First-principles data

| Crystal | Symmetry | Case | Theory | Remark | Result | lab value |
|---|---|---|---|---|---|---|
| In2PAs | P3m1 | - | DFT (PBEsol) | - | formation energy -0.21 eV atom⁻¹ | - |
| VAg$_4$O$_4$ | I-4 | biaxially strained by +1% in the (100) plane, cell otherwise fixed | DFT (PBE) | doubtful | density of states N(E) averaged over approximately E$_F$ ± 0.2 eV 0.195 states/eV per atom | - |
| LuSc$_2$LaO$_6$ | R3 | at the lattice parameters of LaSc$_2$BiO$_6$ | DFT (PBEsol) | without LO-TO splitting | maximum zone-center phonon frequency (no LO-TO splitting) 615 1/cm | - |
| GeSiO$_4$ | I-4 | +1.2% biaxial strain parallel to (110) | PET-OMat-S (machine-learned potential) | - | ΔE vs. the undeformed cell 1.090 meV atom⁻¹; mean in-plane stress σ$_∥$ (positive = tensile) 0.908 GPa | - |
| WSnO$_5$ | Pm | - | HSE06 hybrid DFT | - | computed minimum direct band gap 2.336 eV | - |
| TaLiO$_3$ | P4/mbm | - | SevenNet-0 (machine-learned potential) | - | volume 11.6 Å³/atom | TaLiO3 (R3c): volume = 10.56 Å³/atom (diffraction) |
| trigonal Se | P3221 | -1.6% biaxial strain in the (10-10) plane | PBEsol+D3(BJ) | - | ΔE vs. the undeformed cell 4.033 meV atom⁻¹; mean in-plane stress σ$_∥$ (positive = tensile) -1.674 GPa | - |
| ZrSiC$_2$ | P6$_3$mc | -2% biaxial strain parallel to (0001) | optB88-vdW | - | electron effective mass 0.47 mₑ | - |
| AlGaAsSb | R3m | +2% biaxial strain parallel to (0001) | DFT (PBE) | - | ΔE vs. the undeformed cell 7.176 meV atom⁻¹; mean in-plane stress σ$_∥$ (positive = tensile) 2.121 GPa | - |
| SnWTe$_4$ | P-6m2 | - | r2SCAN meta-GGA | doubtful: it includes the strain energy of another functional's geometry | formation energy 0.05 eV atom⁻¹ | - |
| NbTaC$_2$ | R-3m | - | DFT (PBEsol) | - | formation energy -0.67 eV atom⁻¹ | - |
| LiAlTe2 | R3m | - | PET-OMat-S (machine-learned potential) | without LO-TO splitting | maximum zone-center phonon frequency (no LO-TO splitting) 383 1/cm | - |
| BiLiGe$_2$P$_4$ | I-4 | - | PET-OMat-S (machine-learned potential) | - | volume 23.3 Å³/atom | - |
| Cd$_5$Th$_3$ | Cmcm | - | DFT (PBEsol) | - | density of states N(E) averaged over approximately E$_F$ ± 0.4 eV 0.956 states/eV per atom | - |
| MoWS$_4$ | R3m | +0.75% biaxial strain parallel to (0001) | GFN1-xTB (tight binding) | doubtful: it relaxed to a cell whose proportions differ from the given one's by over 8% | volume 17.4 Å³/atom | - |
| GeSi4 | Cm | +1% biaxial strain in the (100) plane, other dimensions held | GFN1-xTB (tight binding) | - | ΔE vs. the undeformed cell 2.622 meV atom⁻¹; mean in-plane stress σ$_∥$ (positive = tensile) 1.827 GPa | - |
| Pt$_3$La | Pm-3m | - | DFT (PBEsol) | - | formation energy -0.81 eV atom⁻¹ | - |
| Ni$_3$Fe$_2$Mn | C2/m | - | MEAM (force field) | - | G$_{VRH}$ 64.19 GPa; Young's modulus (Voigt–Reuss–Hill average) 171.5 GPa; Poisson's ratio (Voigt–Reuss–Hill average) 0.336; longitudinal sound velocity v$_l$ (polycrystalline) 5.615 km/s; aggregate shear-wave velocity V$_S$ 2.793 km/s; θ$_D$ from elastic constants 413.1 K | - |
| B2 AuZn | Pm-3m | +4.5% shear strain between [001] and [110] | DFT (PBE) | - | density of states N(E) averaged over approximately E$_F$ ± 0.2 eV 0.242 states/eV per atom; average Fermi velocity 14.96 10⁵ m/s; ΔE vs. the undeformed cell 4.998 meV atom⁻¹; τ$_{shear}$ 2.171 GPa | - |
| HfV3O8 | Pmmm | +3% biaxial strain in the (001) plane | DFT (PBEsol) | - | volume 11.0 Å³/atom | - |
| CuCdPF | P-6m2 | - | PET-MAD-S 1.6 (machine-learned potential) | without LO-TO splitting | maximum zone-center phonon frequency (no LO-TO splitting) 333 1/cm | - |
| inverse perovskite PbCa$_3$O | - | - | MACE-MPA-0 (machine-learned potential) | - | bulk elastic modulus 53 GPa | - |
| TiMg$_2$SiO$_6$ | R3 | - | MACE-MPA-0 (machine-learned potential) | - | C$_{44}$ 77.11 GPa; Poisson's ratio (Voigt–Reuss–Hill average) 0.264; longitudinal sound velocity v$_l$ (polycrystalline) 8.852 km/s; aggregate shear-wave velocity V$_S$ 5.015 km/s; θ$_D$ from elastic constants 776.0 K | - |
| Ta2Nb2WC5 | R-3m | +1% biaxial strain in the (0001) plane | r2SCAN meta-GGA | - | computed band-gap energy 0.00 eV | - |
| IrFe | R-3m | +3% biaxial strain parallel to (0001) | DFT (PBE) | - | net spin moment 0.00 μB per atom | - |
| MnCdTe$_2$ | Cm | - | WC | - | largest atomic spin magnetic moment 4.016 μ_B | - |
| ScInN$_2$ | P3m1 | - | r2SCAN meta-GGA | without LO-TO splitting | maximum zone-center phonon frequency (no LO-TO splitting) 631 1/cm | - |
| MnRbCsH$_6$ | F-43m | - | PET-OMat-S+D3(BJ) (machine-learned potential) | - | bulk elastic modulus 14 GPa | - |
| PtCo$_4$Fe$_3$ | Cmmm | under uniaxial strain of +2.4% in the [001] direction | MACE-MPA-0 (machine-learned potential) | - | ΔE vs. the undeformed cell 2.697 meV atom⁻¹; axial stress under uniaxial loading (tensile positive) 3.182 GPa | - |
| CdPbO2 | P4mm | on the lattice of MgPbO2 | PBE0@PBE | - | computed band-gap energy 1.99 eV | - |
| AgTi$_2$ | I4/mmm | at p = 1.5 GPa | DFT (PBEsol) | - | softest optical mode frequency at q = 0 (negative if unstable) 133.7 1/cm | - |
| Al$_2$PAs | R3m | - | r2SCAN meta-GGA | - | density 3.067 g/cm^3; mean nearest-neighbour distance 2.392 angstrom; a-axis lattice constant 3.940 angstrom; c-axis lattice parameter 19.31 angstrom; shortest Al–X distance (X any atom) 2.371 angstrom | - |